{"compound": "Ti2SnO6", "space_group": "C222", "method": "AM05", "cell volume per atom [Å3/atom]": 20.8}
{"compound": "1T-PtSSe", "method": "PBE+D3(BJ)", "cell volume per atom [Å3/atom]": 18.4}
{"compound": "ordered AlIn0.5Ga0.5O3", "space_group": "P-3m1", "method": "LDA", "cell volume per atom [Å3/atom]": 10.0}
{"compound": "cotunnite (lead chloride)", "space_group": "Pnma", "measured": "volume = 25.91 Å³/atom (diffraction)", "method": "PBEsol", "cell volume per atom [Å3/atom]": 25.5}
{"compound": "La2Pd4Zn3Ge3", "space_group": "P6/mmm", "method": "PBE", "cell volume per atom [Å3/atom]": 19.2}
{"compound": "ordered Sn0.5Ge0.25Si0.25O2", "space_group": "P2/m", "method": "PBEsol", "cell volume per atom [Å3/atom]": 10.4}
{"compound": "ordered SrHf0.5Ti0.5O3", "space_group": "P4/mmm", "method": "MACE-MPA-0 (machine-learned potential)", "cell volume per atom [Å3/atom]": 13.2}
{"compound": "Au4In4Sn3Sb", "space_group": "Pm", "method": "PBEsol", "cell volume per atom [Å3/atom]": 24.2}
{"compound": "Zn4SeO3", "space_group": "P-43m", "method": "AM05", "cell volume per atom [Å3/atom]": 14.0}
{"compound": "ordered In0.2Ga0.4Al0.4Sb", "space_group": "R3m", "method": "PBE", "cell volume per atom [Å3/atom]": 31.3}
{"compound": "In3P2Sb", "space_group": "I-4m2", "method": "PET-OMat-S (machine-learned potential)", "cell volume per atom [Å3/atom]": 29.6}
{"compound": "ordered In0.5Al0.5As0.25P0.25Sb0.5", "space_group": "Pm", "method": "r2SCAN", "cell volume per atom [Å3/atom]": 28.0}